1. Si4CGe3 [R3m], neutral Si-site vacancy (site 2 of 4), 32-atom host supercell: PBEsol density of states within about 0.4 eV of the Fermi energy 0.205 states/eV per atom
2. monoclinic InGaO3 [C2/m]: PBE average volume per atom 12.8 Å³ per atom [experimental value: InGaO3 (P63/mmc): volume = 11.42 Å³/atom (diffraction)]
3. beta-Tl, (111)-oriented surface, d_slab = 5.7 Å: PBE average nearest-neighbor distance 3.352 Å, film thickness measured between the outermost atomic centers 4.060 Å, shortest interatomic distance 3.307 Å
4. ZrSiC2 [P3m1], neutral Zr-site vacancy (site 2 of 3), 36-atom cell, chemical potentials of the pure elements: MACE-MPA-0 (machine-learned potential) E_f 5.45 eV
5. Co6Pd [C2/m]: MEAM (force field) bulk modulus 235 GPa
6. TaNiAl2 [I-4m2], (100) surface, 3.8 Å film: revPBE vacuum work function 3.68 eV
7. Ta2NbC3 [Immm]: PET-OMat-S (machine-learned potential) arithmetic mean of the Voigt and Reuss shear moduli 173.8 GPa, E_Hill 438.6 GPa
8. TaCrO4 [Cmmm], (100)-oriented surface, d_slab = 13.0 Å: PBE vacuum work function 4.97 eV
9. ReK2I3Cl3 [Fmm2]: AM05 magnetic moment 0.33 Bohr magnetons per atom
10. rutile GeO2: PBEsol a-axis lattice constant 4.435 Å, lattice parameter c 2.893 Å, mass per unit volume 6.106 g/cm³, average nearest-neighbor distance 1.890 Å, shortest interatomic distance 1.890 Å [experimental value: a = 4.396 Å (298 K, X-ray powder diffraction), density = 6.239 g/cm³ (tetragonal, 298 K)]
11. ordered InAs0.5Sb0.5 [P-4m2]: r2SCAN a-axis lattice constant 4.477 Å, lattice parameter c 6.344 Å
12. MnCdTe2 [P-3m1], (10-10)-oriented surface, d_slab = 3.7 Å: PBE (remark: not the ground state) surface energy γ 0.30 J m-2
13. BiAgK2 [Cmcm], substitutional Ge on the Bi site, 25% Ge substitution: r2SCAN total magnetic moment per cell 1 μ_B, maximum spin magnetic moment on a single atom 0.134 μ_B
14. MnP-type PdSi [Pnma]: PBEsol density of states within about 0.2 eV of the Fermi energy 0.239 states/eV per atom
15. t-VLaO4: WC theoretical electronic band gap 2.99 eV [experimental value: VLaO4 (monoclinic monazite, P21/c): band gap = 3.4 eV (powder, 300 K, diffuse reflectance)]
16. Sn3Ge2SiN8 [Pm], neutral Ge vacancy (site 2 of 2), 28-atom cell, from the pure elements: PBEsol E_f 8.49 eV
17. ordered Mg0.2Zn0.8S0.2Se0.8 [R3m], neutral Se-site vacancy (site 1 of 4), 30-atom cell, chemical potentials of the pure elements: r2SCAN E_f 3.96 eV
18. dhcp Co [P63/mmc], Fe substitutional (site 2 of 2), 25% Fe substitution: PBE a-axis lattice constant 2.502 Å, lattice parameter c 8.165 Å, doped-site bond distance d_avg, averaged over the 12 nearest neighbours 2.518 Å, volumetric strain based on volume per atom 2.080 %
19. MoWNb [P3m1], neutral W-on-Nb antisite, 27-atom cell, chemical potentials of the pure elements: r2SCAN E_f 0.14 eV
20. NaSb3F10 [P63], neutral F-site vacancy (site 2 of 4), 28-atom host supercell: HSE06@PBE theoretical widest band gap in the vicinity of the Fermi level 2.695 eV, theoretical E_LUMO − E_HOMO 2.076 eV, total magnetic moment per cell 1 μ_B, maximum spin magnetic moment on a single atom 0.327 μ_B [experimental value: undoped NaSb3F10 (P63): band gap = 5.0 eV]
21. Sb2SeTe2 [R3m], 2D slab, 1-layer slab: r2SCAN+D4 (remark: doubtful: it includes the strain energy of another functional's geometry) formation energy -0.11 eV atom⁻¹
22. Rh3Te4 [C2/m], (001)-oriented surface, d_slab = 17.8 Å: PW91 vacuum work function 4.75 eV
23. GeSiO4 [Cmmm], under -1.5% of biaxial strain in the (001) plane ({001} on the underlying tetragonal axes): r2SCAN+D3(BJ) theoretical widest band gap in the vicinity of the Fermi level 4.094 eV, theoretical E_LUMO − E_HOMO 4.094 eV
24. Pb2SnSe3 [P-3m1], (11-20) surface, 8.6 Å film: revTPSS (remark: doubtful: it includes the strain energy of another functional's geometry) surface energy γ 0.31 J m-2